First-principles data

With PBE+U, we obtain for LiMnPO4 (Pnma) a maximum spin magnetic moment on a single atom of 4.650 μ_B. When it is measured, the ordered moment is 4.29 μB (for Mn).